MAX-phase V2GaC
functional: PBEsol+SOC
electronic density of states near the Fermi level (within about 0.4 eV): 0.574 states/eV per atom

Ru3AsP (P3m1, trigonal), m/n superlattice, m = 3, n = 3
functional: HSE06
formation energy from the elements: -0.47 eV/atom

ZnHgAs2P2 (R3m, rhombohedral), m/n superlattice, m = 2, n = 2
functional: r2SCAN
remark: doubtful: it includes the strain energy of another functional's geometry
formation energy from the elements: 0.17 eV/atom

Ag2Cd2InGa (Pm, monoclinic)
functional: r2SCAN
electronic density of states near the Fermi level (within about 0.4 eV): 0.298 states/eV per atom

Sr3Ca3Zn2 (Pmmm, orthorhombic), m/n superlattice, m = 1, n = 1
functional: PBEsol
computed electronic band gap: 0.00 eV

MgCdScN (P2/m), 1 + 1 superlattice
functional: HSE06
atomic volume: 18.2 Å3/atom

CoSi (Pnma)
functional: HSE06
electronic density of states near the Fermi level (within about 0.4 eV): 0.220 states/eV per atom

BaSrZn2Si2 (P4mm)
functional: HSE06
computed electronic band gap: 0.00 eV

BaSr3In4P4 (I4mm, tetragonal)
functional: HSE06
atomic volume: 30.2 Å3/atom

β-cristobalite silica (I-42d, tetragonal)
functional: PET-MAD-S 1.6 (machine-learned potential)
atomic volume: 15.0 Å3/atom
experimental value: SiO2 (P3221): volume 12.55 Å³/atom (diffraction)

MoWBC2 (Imm2), 1 + 1 superlattice
functional: r2SCAN
electronic density of states near the Fermi level (within about 0.4 eV): 0.431 states/eV per atom

orthorhombic lanthanum tantalate
functional: SevenNet-l3i5 (machine-learned potential)
atomic volume: 14.1 Å3/atom
experimental value: volume 13.70 Å³/atom (diffraction)

LaYAs2Te2 (Pmc2_1, orthorhombic), m/n superlattice, m = 1, n = 1
functional: r2SCAN
atomic volume: 27.4 Å3/atom

VPdPt (Pmmm), 1 + 1 superlattice
functional: r2SCAN
atomic volume: 14.2 Å3/atom

MnVRh2 (P4/mmm, tetragonal), m/n superlattice, m = 1, n = 1
functional: BLYP
remark: not the ground state
electronic density of states near the Fermi level (within about 0.4 eV): 1.156 states/eV per atom
spin polarization around the Fermi energy: 3.05 %
maximum spin magnetic moment on a single atom: 3.213 μB

W2IrPt (Pmm2, orthorhombic), m/n superlattice, m = 1, n = 1
functional: LDA
electronic density of states near the Fermi level (within about 0.4 eV): 0.552 states/eV per atom

EuLiTeH (P4/nmm, tetragonal)
functional: PBEsol0
computed electronic band gap: 1.84 eV

Mg2YSiGe (Cmme, orthorhombic), m/n superlattice, m = 2, n = 2
functional: HLE17
electronic density of states near the Fermi level (within about 0.4 eV): 0.440 states/eV per atom

HfNbSi2C4 (Pm, monoclinic), m/n superlattice, m = 2, n = 2
functional: WC
computed electronic band gap: 0.00 eV

LaPtCu2 (R3m)
functional: r2SCAN
mass per unit volume: 9.829 g/cm³
mean nearest-neighbour (NN) spacing: 2.622 Å
lattice parameter a: 4.271 Å
cell parameter along the c axis: 14.79 Å
mean Pt–neighbor distance (10 nearest neighbors): 2.807 Å

TaNbCo8Cu2 (P-4m2, tetragonal), m/n superlattice, m = 1, n = 1
functional: r2SCAN
electronic density of states near the Fermi level (within about 0.4 eV): 0.954 states/eV per atom
spin polarization around the Fermi energy: -50.91 %
maximum spin magnetic moment on a single atom: 1.608 μB

SiGeO4 (P222_1, orthorhombic), m/n superlattice, m = 2, n = 2
functional: r2SCAN
remark: doubtful
reciprocal of the direction-averaged inverse hole effective mass: 3.478 m_0

Sr2MgGa7 (P-4m2, tetragonal)
functional: r2SCAN
formation energy from the elements: -0.47 eV/atom

Ta5V5Ru2 (Pmma, orthorhombic), m/n superlattice, m = 2, n = 2
functional: PET-MAD-S 1.6 (machine-learned potential)
atomic volume: 15.3 Å3/atom

PbAt2, atomically thin sheet, two monolayers in the same orientation, astatine above lead
functional: HISS+SOC
computed E_g^dir: 1.179 eV

Nb2Ta2AlGa (P-3m1, trigonal), m/n superlattice, m = 2, n = 2
functional: TASK
electronic density of states near the Fermi level (within about 0.4 eV): 0.617 states/eV per atom

FeIr4ZnGa2 (P4/mmm)
functional: LDA
remark: doubtful
magnetocrystalline anisotropy per atom (positive favours an easy axis over an easy plane): -0.136 meV per atom
MCA energy density (+ easy axis, − easy plane): -1.658 MJ/m³

BaSrGaNbO6 (R-3m), 2 + 2 superlattice
functional: N12
formation energy from the elements: -2.67 eV/atom

AgCd5 (P4/mmm, tetragonal)
functional: PBEsol
atomic volume: 19.7 Å3/atom

Pb2Bi2S5, atomically thin sheet, 2L, θ = 180°, S aligned over a deeper S atom
functional: TASK
electron affinity: 4.66 eV

epsilon-Ag3Sn
functional: LDA
electronic density of states near the Fermi level (within about 0.4 eV): 0.269 states/eV per atom

CsKCAs2 (Cm, monoclinic), m/n superlattice, m = 1, n = 1
functional: DD-r2SCANH
computed electronic band gap: 2.87 eV